First-principles data

Q: What does DFT-r2SCAN give for Lu₆IrO₁₂ in R-3?
A: The highest mode slope is 4.3 cm-1/GPa, the highest mode Gruneisen parameter is 0.99, the least Gruneisen parameter of modes from 50 cm-1 is 0.86 and the bulk modulus is 165 GPa.

Task: estimate the DFT-r2SCAN result for CaRuO4 in I41/amd.
Answer: highest mode slope 6.8 cm-1/GPa, highest mode Gruneisen parameter 0.59, least Gruneisen parameter of modes from 50 cm-1 -1.1 and bulk modulus 76 GPa

Q: What does r²SCAN+U give for alpha-FeSO₄ in Cmcm?
A: The highest mode slope is 5.3 cm-1/GPa, the highest mode Gruneisen parameter is 0.30, the least Gruneisen parameter of modes from 50 cm-1 is 0.0 and the bulk modulus is 68 GPa.

Task: estimate the DFT-r2SCAN result for delta-Ni₂Al₃ in P-3m1.
Answer: highest mode slope 4.4 cm-1/GPa, highest mode Gruneisen parameter 1.66, least Gruneisen parameter of modes from 50 cm-1 1.11 and bulk modulus 145 GPa

Task: estimate the DFT-r2SCAN result for YRhSi in Pnma.
Answer: highest mode slope 3.4 cm-1/GPa, highest mode Gruneisen parameter 1.32, least Gruneisen parameter of modes from 50 cm-1 1.0 and bulk modulus 130 GPa

Q: What does DFT-r2SCAN give for DyPt₃B in P4mm?
A: The highest mode slope is 5.4 cm-1/GPa, the highest mode Gruneisen parameter is 1.72, the least Gruneisen parameter of modes from 50 cm-1 is 1.7 and the bulk modulus is 198 GPa.

Task: estimate the DFT-r2SCAN result for α-Sr₂Cu(BO₃)₂.
Answer: highest mode slope 6.1 cm-1/GPa, highest mode Gruneisen parameter 0.36, least Gruneisen parameter of modes from 50 cm-1 -1.6 and bulk modulus 77 GPa

Task: estimate the DFT-r2SCAN result for La₄SiO₈ in Pnma.
Answer: highest mode slope 6.1 cm-1/GPa, highest mode Gruneisen parameter 0.77 and bulk modulus 114 GPa

Q: What does r²SCAN+rVV10 give for Ca₅Sb₃ in P6₃/mcm?
A: The highest mode slope is 8.0 cm-1/GPa, the highest mode Gruneisen parameter is 1.23, the least Gruneisen parameter of modes from 50 cm-1 is 0.5 and the bulk modulus is 39 GPa.

Task: estimate the DFT-r2SCAN result for Gd₅Ru₂O₁₂ in C2/m.
Answer: highest mode slope 5.1 cm-1/GPa, highest mode Gruneisen parameter 1.16, least Gruneisen parameter of modes from 50 cm-1 -0.2 and bulk modulus 161 GPa

Q: What does DFT-r2SCAN give for GaAlO₃ in R32?
A: The highest mode slope is 4.2 cm-1/GPa, the highest mode Gruneisen parameter is 1.42, the least Gruneisen parameter of modes from 50 cm-1 is 0.86 and the bulk modulus is 246 GPa.

Q: What does r²SCAN+rVV10 give for InI in Cmcm?
A: The highest mode slope is 8.7 cm-1/GPa, the highest mode Gruneisen parameter is 1.90, the least Gruneisen parameter of modes from 50 cm-1 is 1.0 and the bulk modulus is 19 GPa.

Q: What does DFT-r2SCAN give for calciotantite (CaTa₄O₁₁)?
A: The highest mode slope is 4.8 cm-1/GPa, the highest mode Gruneisen parameter is 0.99, the least Gruneisen parameter of modes from 50 cm-1 is -1.12 and the bulk modulus is 188 GPa.

Q: What does DFT-r2SCAN give for Sr2CuF6 in Cmce?
A: The highest mode slope is 5.7 cm-1/GPa, the highest mode Gruneisen parameter is 0.81, the least Gruneisen parameter of modes from 50 cm-1 is -4.9 and the bulk modulus is 72 GPa.

Task: estimate the DFT-r2SCAN result for BiTi8O7 in Cmmm.
Answer: highest mode slope 4.6 cm-1/GPa, highest mode Gruneisen parameter 1.33 and bulk modulus 164 GPa

Task: estimate the DFT-r2SCAN result for AlB2-type MnB₂ in P6/mmm.
Answer: highest mode slope 4.5 cm-1/GPa, highest mode Gruneisen parameter 0.96, least Gruneisen parameter of modes from 50 cm-1 0.66 and bulk modulus 188 GPa
Experimentally, it has a bulk modulus of 169.9 GPa (powder, X-ray diffraction in a diamond anvil cell).

Task: estimate the DFT-r2SCAN result for CaRu2As2 in I4/mmm.
Answer: highest mode slope 3.2 cm-1/GPa, highest mode Gruneisen parameter 1.10, least Gruneisen parameter of modes from 50 cm-1 0.8 and bulk modulus 96 GPa

Task: estimate the DFT-r2SCAN result for Sr5Sn3 in I4/mcm.
Answer: highest mode slope 5.6 cm-1/GPa, highest mode Gruneisen parameter 1.00, least Gruneisen parameter of modes from 50 cm-1 -0.1 and bulk modulus 28 GPa

Q: What does DFT-r2SCAN give for Zr₃Fe₂Si₃ in Cmcm?
A: The highest mode slope is 4.3 cm-1/GPa, the highest mode Gruneisen parameter is 1.54, the least Gruneisen parameter of modes from 50 cm-1 is 0.8 and the bulk modulus is 146 GPa.

Task: estimate the DFT-r2SCAN result for NiGaCr4S8 in F-43m.
Answer: highest mode slope 7.3 cm-1/GPa, highest mode Gruneisen parameter 1.72, least Gruneisen parameter of modes from 50 cm-1 0.0 and bulk modulus 93 GPa

Q: What does DFT-r2SCAN give for Sm₂BiO₂ in I4/mmm?
A: The highest mode slope is 6.5 cm-1/GPa, the highest mode Gruneisen parameter is 0.90, the least Gruneisen parameter of modes from 50 cm-1 is 0.6 and the bulk modulus is 71 GPa.

Q: What does DFT-r2SCAN give for Y₂SiO₅ in Pnma?
A: The highest mode slope is 4.4 cm-1/GPa, the highest mode Gruneisen parameter is 0.71, the least Gruneisen parameter of modes from 50 cm-1 is -2.0 and the bulk modulus is 160 GPa.
When Y2SiO5 (C2/c) is measured, the bulk modulus is 108 GPa (polycrystal, impulse excitation).

Task: estimate the DFT-r2SCAN result for monoclinic Ga₂O₃.
Answer: highest mode slope 4.9 cm-1/GPa, highest mode Gruneisen parameter 1.17, least Gruneisen parameter of modes from 50 cm-1 -1.15 and bulk modulus 181 GPa
In experiments on it, the bulk modulus is 185 GPa (β, 298 K, Voigt average of measured single-crystal stiffnesses).

Task: estimate the r²SCAN+U result for Ba₂Ti₆O₁₃ in C2/m.
Answer: highest mode slope 7.4 cm-1/GPa, highest mode Gruneisen parameter 1.16, least Gruneisen parameter of modes from 50 cm-1 0.33 and bulk modulus 132 GPa